Computed values

Calculations on niobium metal (No. 229) (external pressure of 5 GPa) with GFN1-xTB (tight binding) yield an average volume per atom of 18.3 Å³/atom. When Nb (Im-3m) at ambient pressure is measured, the volume is 17.98 Å³/atom (diffraction). With DFT (PBEsol), we obtain for Ag2AuSn intermetallic (No. 156) ((0001) in-plane biaxial strain of +0.5%) an average volume per atom of 18.9 Å³/atom. With rev-vdW-DF2, we obtain for Ge2Si3C3Sn2 (No. 156) ((0001) in-plane biaxial strain of +1%) an average volume per atom of 16.9 Å³/atom. With r2SCAN+rVV10, we obtain for HfPI (P3m1) an average volume per atom of 27.4 Å³/atom. With DFT-LDA, we obtain for the vanadium tin sulfide VSnS4 (No. 10) an average volume per atom of 18.7 Å³/atom. Calculations on the cesium lithium indium iodide Cs2LiInI6 (No. 123) (external pressure of 1 GPa) with CHGNet 0.3.0 (machine-learned potential) yield an average volume per atom of 41.4 Å³/atom. With DFT (PBEsol), we obtain for anti-ReO3 cuprous nitride an average volume per atom of 13.6 Å³/atom. Measurements on it find a volume of 13.87 Å³/atom (diffraction). With revPBE+D3, we obtain for ordered Cd0.5Hg0.5Se (No. 160) an average volume per atom of 29.3 Å³/atom. Calculations on antimony tritelluride (No. 166) with PBE+D3(BJ) yield an average volume per atom of 31.4 Å³/atom. In experiments on it, the volume is 31.97 Å³/atom (302 K, diffraction). Calculations on the magnesium cadmium zinc oxide MgCdZn4O6 (No. 10) ((001) in-plane biaxial strain of -0.8%) with r2SCAN meta-GGA yield an average volume per atom of 10.2 Å³/atom. With r2SCAN meta-GGA, we obtain for rutile hafnium dioxide (No. 136) an average volume per atom of 12.4 Å³/atom. Experimentally, HfO2 (P21/c) has a volume of 11.53 Å³/atom (diffraction). With PBE+D3(BJ), we obtain for VS2 (P-3m1) an average volume per atom of 16.0 Å³/atom. Calculations on ScAgSTe (No. 25) with r2SCAN meta-GGA yield an average volume per atom of 23.5 Å³/atom. With MACE-MPA-0+D3(BJ) (machine-learned potential), we obtain for SnSi2Se6 (C2) (remark: doubtful: it relaxed to a cell whose proportions differ from the given one's by over 8%) an average volume per atom of 25.9 Å³/atom. With DFT (PBEsol), we obtain for the titanium palladium silicide Ti7PdSi8 (No. 6) an average volume per atom of 14.5 Å³/atom. Calculations on Sn3Si4Ge7 (R3m) (R3m order with 14% unlike pairs) with AM05 yield an average volume per atom of 24.8 Å³/atom. With MACE-MPA-0 (machine-learned potential), we obtain for InSc2AlO6 (R3) an average volume per atom of 11.4 Å³/atom. With DFT (PBEsol), we obtain for Cr2O3 (R-3c) (-1% biaxial strain in the (0001) plane) an average volume per atom of 9.3 Å³/atom. In the lab, unstrained Cr2O3 (R-3c) shows a volume of 9.65 Å³/atom (diffraction). With SevenNet-0 (machine-learned potential), we obtain for In2Au2O3S3 (C2) (+1% biaxial strain in the (100) plane) an average volume per atom of 19.3 Å³/atom. With DFT (PBE), we obtain for the bismuth cadmium sulfide Bi2CdS4 (No. 122) (external pressure of 2 GPa) an average volume per atom of 25.8 Å³/atom. Calculations on rutile-type palladium difluoride with r2SCAN meta-GGA yield an average volume per atom of 13.5 Å³/atom. When it is measured, the volume is 13.64 Å³/atom (diffraction). Calculations on the lithium silver fluoride Li4AgF5 (No. 12) ((001) in-plane biaxial strain of +0.75%) with DFT (PBE) yield an average volume per atom of 10.6 Å³/atom. Calculations on the lanthanum bismuth aluminum oxide La2BiAlO6 (No. 123) with MACE-MPA-0 (machine-learned potential) yield an average volume per atom of 14.2 Å³/atom. Calculations on ordered EuCu2Ge0.5Si1.5 (No. 99) with PBE+U yield an average volume per atom of 17.5 Å³/atom. With DFT-LDA, we obtain for Al3NPSb (Cm) (+0.5% uniaxial strain along [100]) an average volume per atom of 18.1 Å³/atom. Calculations on MnPd2Sb (P4/mmm) (no spin) with rSCAN yield an average volume per atom of 15.2 Å³/atom. In experiments on MnPd2Sb (Fm-3m), the volume is 16.48 Å³/atom (diffraction). Calculations on the vanadium cobalt silicide VCo2Si (No. 225) with DFT (PBE) yield an average volume per atom of 11.4 Å³/atom. With DFT (PBE), we obtain for MoGeSi (No. 107) ((001) in-plane biaxial strain of +3%) an average volume per atom of 15.2 Å³/atom. Calculations on AgNiPI (R3m) with PET-OMat-S (machine-learned potential) yield an average volume per atom of 21.1 Å³/atom. With CHGNet 0.3.0 (machine-learned potential), we obtain for HfTi2VO8 (Pmmm) an average volume per atom of 11.1 Å³/atom. Calculations on NiZnAl2 intermetallic (No. 11) ((010) in-plane biaxial strain of +1%) with PET-OMat-S (machine-learned potential) yield an average volume per atom of 14.4 Å³/atom. Calculations on the lithium copper chloride Li2CuCl3 (No. 164) (external pressure of 9 GPa) with WC yield an average volume per atom of 14.2 Å³/atom.